DFT results

r²SCAN+SOC run on Nb₄CN₃ in Pm finished: atomic volume = 12.0 Å³ per atom
GGA-PBEsol run on ordered CdS₀.₆Te₀.₄ in R3m finished: atomic volume = 28.2 Å³ per atom
PET-MAD-S 1.6 (machine-learned potential) run on Al₄N₃P in P4̄3m finished: atomic volume = 12.6 Å³ per atom
HSE run on ordered In₁.₅Al₀.₅O₃ in R3̄ finished: atomic volume = 11.8 Å³ per atom
r²SCAN run on TiZrInGa in P4mm finished: atomic volume = 18.7 Å³ per atom
MS1 run on ordered Sr₀.₅Ca₀.₅O₂ in C2/m (remark: doubtful: it relaxed to a cell whose proportions differ from the given one's by over 8%) finished: atomic volume = 14.4 Å³ per atom
r²SCAN run on NbRhSn in F-43m finished: atomic volume = 19.6 Å³ per atom [measured: volume = 19.21 Å³/atom (diffraction)]
GGA-PBEsol run on YAu2Zn3 in P6/mmm finished: atomic volume = 17.5 Å³ per atom
GGA-PBEsol run on ScTi₂Nb₃Mo₃Ga₃ in Cmm2 (remark: doubtful: it relaxed to a cell whose proportions differ from the given one's by over 8%) finished: atomic volume = 16.1 Å³ per atom
r²SCAN run on Y₂ZnAl in P4/mmm finished: atomic volume = 23.0 Å³ per atom
DFT-LDA run on Hg₇Sn in Fm3̄m finished: atomic volume = 22.7 Å³ per atom
r²SCAN+rVV10 run on Ba₂CdB₂O₆ in C2/m, +1% uniaxial strain along [010] finished: atomic volume = 13.4 Å³ per atom
rVV10 run on NbW₂S₄Te₂ in Cm, at 4.5 GPa finished: atomic volume = 20.0 Å³ per atom
optB88-vdW run on 8H-SiC in P63mc, at 2 GPa finished: atomic volume = 10.4 Å³ per atom [measured: SiC (8-layer polytype, P63mc) at ambient pressure: volume = 10.34 Å³/atom (diffraction)]
GGA-PBEsol run on SrZrO₃ in R3c finished: atomic volume = 13.7 Å³ per atom [measured: SrZrO3 (Pnma): volume = 13.79 Å³/atom (diffraction)]
AM05 run on ordered Sn₀.₂Ge₀.₇Si₀.₁ in Cm finished: atomic volume = 25.3 Å³ per atom
GGA-PBEsol run on 2H-AlN, -1.5% biaxial strain in the (11-20) plane finished: atomic volume = 10.3 Å³ per atom [measured: unstrained AlN (P63mc): volume = 10.43 Å³/atom (diffraction)]
HSE run on Mg₆NiPtPd₄ in I4/mmm finished: atomic volume = 15.4 Å³ per atom
DFT-LDA run on CaTe in P6₃/mmc finished: atomic volume = 30.6 Å³ per atom [measured: CaTe (Fm-3m): volume = 31.93 Å³/atom (diffraction)]
HSE run on PdPtBr₆ in R3̄ finished: atomic volume = 25.9 Å³ per atom
rev-vdW-DF2 run on Sr₂PtGe in Amm2 finished: atomic volume = 28.9 Å³ per atom
r²SCAN run on BeMg₂Zn₂Te₅ in R3m finished: atomic volume = 29.4 Å³ per atom
GGA-PBEsol run on Ba4SiGeTe8 in Pm finished: atomic volume = 36.2 Å³ per atom
r²SCAN run on BaPb₂O₃ in Imma finished: atomic volume = 23.1 Å³ per atom
PET-MAD-S 1.6 (machine-learned potential) run on 2H-GaCuO2 in P63/mmc finished: atomic volume = 10.9 Å³ per atom [measured: GaCuO2 (R-3m): volume = 11.32 Å³/atom (diffraction)]
r²SCAN+D4 run on ordered ZnS₀.₅Se₀.₅ in I4̄2d finished: atomic volume = 20.8 Å³ per atom
OFR2 run on TaNi₅ in P6̄2m, -1.5% uniaxial strain along [0001] finished: atomic volume = 11.3 Å³ per atom
GGA-PBEsol run on BaPdTe in F-43m finished: atomic volume = 29.1 Å³ per atom
HSE run on Zn₂CdHgS₃Se in Amm2, +0.75% biaxial strain in the (100) plane finished: atomic volume = 23.7 Å³ per atom
GGA-PBEsol run on SnGe in Imm2 finished: atomic volume = 28.5 Å³ per atom
OFR2 run on Ta₂WTi in Fm3̄m finished: atomic volume = 16.8 Å³ per atom
SevenNet-0+D3(BJ) (machine-learned potential) run on Bi3AsSe6 in R3m finished: atomic volume = 26.8 Å³ per atom